Computed values

* monoclinic AlIrLi2O4 (space group P2/m), (100) in-plane biaxial strain of +1%: r2SCAN+SOC energy relative to the unstrained cell 2.348 meV/atom, mean in-plane stress, positive in tension 4.138 GPa
* orthorhombic Au5Tl (space group Cmmm): BLYP density of states within about 0.2 eV of the Fermi level 0.315 states/eV per atom
* monoclinic Al2Pd2Sc (space group C2/m): DFT (PBEsol) bulk modulus 118 GPa
* tetragonal GeO4Si (space group I-4): SevenNet-0 (machine-learned potential) volume 16.1 Å³/atom
* rhombohedral Al5AsSb4 (space group R3m): DFT (PBEsol) hole mass (harmonic mean over directions) 0.185 m_e
* triclinic Cs2SSe4TeV2 (space group P1): PET-MAD-S 1.6 (machine-learned potential) volume 31.5 Å³/atom
* tetragonal silver zinc phosphate (space group I-4): MACE-MPA-0 (machine-learned potential) volume 15.0 Å³/atom [experimental value: AgZnPO4 (P21/c): volume 14.08 Å³/atom (296 K, diffraction)]
* rhombohedral AsInSSn (space group R3m): PET-OMat-S (machine-learned potential) bulk modulus 29 GPa
* Hg2Cd2Se3Te (space group P-4m2): DFT (PBEsol) (remark: without LO-TO splitting) highest zone-center phonon 177 cm-1
* rhombohedral HfO3Zn (space group R3c), uniaxial [1-100] strain of -0.75%: DFT (r2SCAN) calculated smallest direct gap 4.243 eV
* tetragonal Al4AsP2Sb (space group I-4): GFN1-xTB (tight binding) bulk modulus 71 GPa
* monoclinic O3S3Sc4 (space group C2): DFT (r2SCAN) hole mass (harmonic mean over directions) 0.700 m_e, shear modulus (Hill average) 50.82 GPa, Young's modulus (Hill average) 130.3 GPa, Poisson's ratio (Hill average) 0.282, longitudinal speed of sound in a polycrystal 7.306 km/s
* tetragonal Ag2CuPt (space group P4mm): DFT (PBEsol) elastic Debye temperature 264.2 K
* rhombohedral BIn4P2Sb3 (space group R3m): DFT (PBEsol) shear modulus (Hill average) 24.65 GPa, Young's modulus (Hill average) 64.21 GPa, elastic constant C11 84.48 GPa, elastic constant C12 36.77 GPa, elastic constant C13 33.02 GPa, elastic constant C33 117.5 GPa
* Rb4KAgTe2H2 (space group I4/mmm): DFT (PBEsol) transverse speed of sound in a polycrystal 1.627 km/s, elastic Debye temperature 172.2 K
* Rb2CrF5 (space group P4/mmm), +4.5% biaxial strain in the (001) plane, other dimensions held: hybrid DFT (HSE06) magnetic moment 0.00 μB/atom
* KRb3Br2Cl2F4 (space group Amm2): WC (remark: doubtful: it includes the strain energy of another functional's geometry) formation energy -1.86 eV/atom
* Mg2Al2Te4Se (space group P-3m1): vdW-DF (remark: without LO-TO splitting) highest zone-center phonon 387 cm-1
* rhombohedral AsIn4PSb2 (space group R3m): DFT (PBEsol) bulk modulus 50 GPa
* CsAlSe3 (space group Cc): BEEF-vdW bulk modulus 11 GPa
* tetragonal Cd2CsP2Rb (space group P4mm), (001) in-plane biaxial strain of -0.8%: DFT (LDA) volume 26.3 Å³/atom
* orthorhombic Ba2Bi3PZn4 (space group C222), (001) in-plane biaxial strain of +3%: SOGGA volume 25.8 Å³/atom
* tetragonal CoMn2Zn (space group P4mm), 2.5 GPa: DFT (r2SCAN) (remark: without LO-TO splitting) highest zone-center phonon 263 cm-1
* cubic BiBr6Cs2Li (space group Fm-3m): hybrid DFT (HSE06) calculated band gap 3.74 eV